First-principles data

When cubic antiperovskite Ca3GeO (Pm-3m) is calculated with r2SCAN meta-GGA, the unit-cell parameter a is 4.704 Å, the ρ is 3.331 g/cm³, the mean nearest-neighbour distance is 2.547 Å, the shortest O–neighbor distance in the first coordination shell is 2.352 Å and the maximum first-shell bond length around oxygen is 2.352 Å. Experiment gives it a = 4.728 Å (diffraction).
We ran r2SCAN meta-GGA on PtMn (P4/mmm) (-1.6% uniaxial strain along [001]) (remark: doubtful: the run may have ended in a false, metastable or unconverged electronic or spin state) and found that its unit-cell parameter a is 2.861 Å and its c-axis length is 3.602 Å. Experimentally, unstrained PtMn (P4/mmm) has a = 2.726, c = 3.712 Å (diffraction).
We ran r2SCAN meta-GGA on TaSiGe (P3_212) and found that its unit-cell parameter a is 4.875 Å, its c-axis length is 6.649 Å, its ρ is 10.26 g/cm³ and its mean nearest-neighbour distance is 2.612 Å.
We ran r2SCAN meta-GGA on ScIn2AlN4 (Cmmm) and found that its unit-cell parameter a is 6.354 Å, its unit-cell parameter b is 8.966 Å, its c-axis length is 3.191 Å, its ρ is 6.532 g/cm³, its mean nearest-neighbour distance is 2.188 Å and its shortest N–neighbor distance in the first coordination shell is 2.102 Å.